Simulation summary

compound  space group  case  functional  V/N [Å^3/atom]  observed
hexagonal Nb₂VN₃  P-6m2  -  PET-OMat-S (machine-learned potential)  10.3  -
orthorhombic Ba₂Fe₃As₄  Ibam  -  PBE  23.1  -
hexagonal Cu₃PAs  P-6m2  8 GPa  MACE-MPA-0 (machine-learned potential)  16.3  -
orthorhombic CdSnZn₂O₄  Imm2  5 GPa  MACE-MPA-0+D3(BJ) (machine-learned potential)  13.8  -
SnPtTe4  P2/m  -  rev-vdW-DF2  27.9  -
monoclinic Mo₄S₄SeTe₃  Pm  ε_biax = +1% in the (001) plane  r²SCAN+D3(BJ)  21.8  -
hexagonal W₂TiN₃  P-6m2  -  r2SCAN  10.1  -
monoclinic NbTi₃O₈  C2/m  ε_biax = +0.75% in the (001) plane  PBE  11.1  -
tetragonal potassium hexachlorostannate(IV)  -  -  PBE  30.2  volume = 27.61 Å³/atom (diffraction)
hexagonal IrAg  P-6m2  -  revPBE  16.2  -
tetragonal WMo₂  I4/mmm  -  PET-OMAD-S (machine-learned potential)  15.5  -
YScIn2N4  R-3m  -  LDA  12.4  -
tetragonal ordered In₀.₇₅Al₀.₂₅P  P-4m2  -  GFN1-xTB (tight binding)  25.1  -
rhombohedral AlBNAs  R3m  -  r2SCAN  12.4  -
hexagonal WRu  P-6m2  -  vdW-DF-C09  14.7  -
orthorhombic ordered Hf₀.₇₅Zr₀.₂₅O₂  Amm2  -  SevenNet-0 (machine-learned potential)  11.4  -
rhombohedral Pt₃NiAl₄  R3  -  PBE  14.3  -
orthorhombic lutetium tantalate (LuTaO₄)  Cmmm  -  PBE  13.0  LuTaO4 (P2/c): volume = 11.92 Å³/atom (diffraction)
Sc2GaAl3N6  C2/m  -  PBE  9.8  -
orthorhombic zinc germanium nitride  -  -  vdW-DF-cx  11.6  volume = 11.40 Å³/atom (diffraction)
monoclinic aluminium tantalate (AlTaO₄)  C2/m  -  PET-MAD-S 1.6 (machine-learned potential)  11.7  volume = 11.73 Å³/atom (diffraction)
1T-hafnium ditelluride  P-3m1  -  r²SCAN+D3(BJ)  30.7  -
orthorhombic NbMo₂Al₆  C222  -  MACE-MPA-0 (machine-learned potential)  15.8  -
orthorhombic ordered Ga₀.₅Al₀.₅As  C222  ε_biax = +1.5% in the (010) plane  PET-OMAD-S (machine-learned potential)  23.2  -
orthorhombic Ta₂NbSi₆  C222  ε_biax = -1.6% in the (100) plane  PET-OMat-S (machine-learned potential)  14.4  -
cubic Cu₄Zn₄AsP₃  P-43m  -  PBE  15.8  -
tetragonal FeMn₂Ni₃  P4mm  -  PBEsol  10.5  -
Mn3PtN  R-3m  -  PBEsol  11.0  Mn3PtN (Pm-3m): volume = 12.53 Å³/atom (diffraction)
hexagonal MoNbN₂  P-6m2  [0001] axis strained uniaxially by -0.8%  PBE  10.4  -
hcp technetium  P6₃/mmc  [1-100] axis strained uniaxially by +1.2%  r2SCAN  14.3  unstrained Tc (P63/mmc): volume = 14.30 Å³/atom (diffraction)
Ag4In2SnSb  Pmm2  -  PBE  22.7  -
vacancy-ordered double perovskite rubidium hexabromostannate  Fm-3m  -  SevenNet-0+D3(BJ) (machine-learned potential)  33.5  -